Calculated properties

| compound | symmetry | case | theory | calculated bandgap energy [eV] | experiment |
|---|---|---|---|---|---|
| Na2PbTeO6 | R-3 | - | r2SCAN | 1.2 | - |
| YRu2 | Fd-3m | - | r2SCAN | 0.0 | YRu2 (C14, P63/mmc): band gap = 0 eV (a metal, no gap) |
| KH2Cl3 | Pmmn | - | HSE06 | 7.1 | - |
| LuTeCl | No. 59 | - | HSE06+D3 | 1.7 | - |
| Os₂Ge₃ | No. 60 | - | HSE06 | 1.3 | - |
| LuScO₂I₂ | No. 28 | - | optB86b-vdW | 2.0 | - |
| SrCdSbBr | P-3m1 | - | DD-r²SCANH with spin-orbit coupling | 1.4 | - |
| Cs₂MgH₄ | No. 139 | - | HSE06 | 4.1 | - |
| CuZnPS₄ | No. 82 | - | DD-RSH-CAM with spin-orbit coupling | 4.0 | - |
| AlF3 | Fd-3m | - | DD-RSH-CAM | 16.2 | AlF3 (R-3c): band gap = 11.0 eV (approximate value) |
| NaAuSi | No. 187 | - | r2SCAN | 0.0 | - |
| ThPtSn | F-43m | - | HSE06 | 1.1 | - |
| CsK₂As₇P₄ | No. 1 | - | an optimally tuned hybrid with spin-orbit coupling | 2.5 | - |
| Ga₄P₃SCl | No. 29 | - | HSE06 | 2.7 | - |
| Ba₄O₃(O₂) | No. 107 | - | HSE06 | 3.4 | - |
| SbB₃O₆ | No. 5 | - | r2SCAN | 4.5 | - |
| Na₄WO₅ | No. 2 | - | DD-r²SCANH with spin-orbit coupling | 6.6 | - |
| AgScSe₂ | No. 164 | - | r²SCAN+rVV10 | 0.9 | - |
| Cs₃H(SH)₂ | No. 12 | - | HSE06 | 3.8 | - |
| tetragonal GeS₂ | No. 122 | start: r²SCAN | GW (G₀W₀@r²SCAN) | 4.1 | GeS2 (phase not stated): band gap = 3.4 eV |
| GeSe | No. 36 | - | HSE06 | 1.3 | GeSe (Pnma): band gap = 1.0 eV (single crystal, optical absorption) |
| Cs2HfCl6 | Fm-3m | - | r2SCAN | 4.7 | optical gap = 5.6 eV (powder, photoluminescence excitation maximum of the intrinsic 375 nm emission) |
| RbNaZnTe₂ | No. 15 | - | HSE06 | 2.7 | - |
| Sr₂CuAsF₂ | No. 194 | - | r2SCAN | 0.6 | - |